Simulation summary

[r2SCAN] Rh2O3(II)-type ferric oxide, -0.75% (100) biaxial strain: lattice constant a = 7.522 Å, lattice constant b = 5.064 Å, lattice constant c = 5.216 Å, density = 5.338 g/cm³, mean distance to the nearest neighbour = 1.969 Å, shortest distance from Fe to its first shell of neighbours = 1.969 Å; vs lab value: unstrained Fe2O3 (R-3c): density 5.25 g/cm³ (288 to 293 K)
[HSE06] Cs2NaYbF6 (Fm-3m, #225): volume = 18 Å³/atom
[r2SCAN] TaHfW4 (C2/m, #12): mean distance from the Hf site to its 8 nearest neighbours = 2.865 Å
[HSE06] vanadium monotelluride (VTe) (Cmcm, #63), -2% (001) biaxial strain: computed band gap = 0.7 eV
[PET-MAD-S 1.6 (machine-learned potential)] Ir3Pd5 (C2/c, #15): lowest optical phonon at the zone centre (negative if imaginary) = 70.72 cm⁻¹
[PET-OMat-S (machine-learned potential)] Cr4AlGa (P4/nmm, #129): shear modulus (Hill average) = 90.98 GPa, Young's modulus (Hill average) = 212.1 GPa, elastic constant C11 = 203.5 GPa, elastic constant C12 = 37.52 GPa, elastic constant C13 = 65.22 GPa, elastic constant C33 = 213.0 GPa
[DD-RSH-CAM] low cristobalite (silica), +4.5% shear deformation between [001] and [110]: computed band gap = 10.7 eV; vs lab value: unstrained SiO2 (phase not stated): band gap 9.0 eV (indirect)
[r2SCAN] CrIrCoSn (F-43m, #216) (remark: doubtful: it includes the strain energy of another functional's geometry): energy of formation = -0.1 eV/atom
[PBEsol] VW8 (I4/mmm, #139), +3.6% shear deformation between [100] and [001]: density of states within about 0.2 eV of the Fermi level = 0.409 states/eV per atom, energy relative to the unstrained cell = 8.669 meV/atom, shear stress = 5.042 GPa
[PET-MAD-S 1.6 (machine-learned potential)] Al4GaN4As (I-4m2, #119): elastic constant C44 = 109.8 GPa, Poisson's ratio (Hill average) = 0.283, Vickers hardness (empirical estimate) = 12.41 GPa, longitudinal speed of sound in a polycrystal = 8.140 km/s, transverse speed of sound in a polycrystal = 4.476 km/s, elastic Debye temperature = 640.2 K
[HSE06] Pb2HfO4 (I4/mmm): energy of formation = -2.1 eV/atom
[HSE06] Cd3PtAu2 (P4/mmm, #123): density of states within about 0.2 eV of the Fermi level = 0.243 states/eV per atom
[MACE-MPA-0 (machine-learned potential)] Pd6CuAl2 (Fmmm, #69): shear modulus (Hill average) = 54.82 GPa, Young's modulus (Hill average) = 146.5 GPa, Poisson's ratio (Hill average) = 0.336, longitudinal speed of sound in a polycrystal = 4.823 km/s, transverse speed of sound in a polycrystal = 2.396 km/s, elastic Debye temperature = 327.5 K
[PBEsol] Si3Se4 (C2/m, #12): volume = 20 Å³/atom
[LDA] Ga5Al3Te3Se5 (P3m1, #156), at a pressure of 2 GPa: volume = 24 Å³/atom
[PBEsol] MgZn4SSe4 (R3m), +1.5% biaxial strain in the (10-10) plane: volume = 23 Å³/atom
[HSE06] Ta7VAu4 (I4mm): volume = 17 Å³/atom
[PBEsol] Cd3Sn3Se5Te (C2/m, #12): energy of formation = -0.4 eV/atom
[PBEsol] copper zinc germanium selenide (Cu2ZnGeSe4) (Pmn2_1, #31), +0.8% (100) biaxial strain: energy relative to the unstrained cell = 0.960 meV/atom, mean in-plane stress, positive in tension = 0.958 GPa
[vdW-DF3-opt1] C52H32N6 (P-1, #2) (remark: doubtful: the cell isn't fully relaxed): volume = 10 Å³/atom; vs lab value: volume 10.63 Å³/atom (295 K, diffraction)
[GFN1-xTB (tight binding)] NbW8 (I4/mmm): volume = 17 Å³/atom
[r²SCAN+rVV10] CH8N4O4Te (P-1), -2% biaxial strain in the (100) plane: hole mass (harmonic mean over directions) = 2.735 m_e, energy relative to the unstrained cell = -0.076 meV/atom, mean in-plane stress, positive in tension = -0.153 GPa
[HSE06] W2RuPt9 (P4/mmm, #123): volume = 15 Å³/atom
[HSE06] NaAgBaCoV2O8 (P3m1, #156): largest spin moment on one atom = 2.734 μB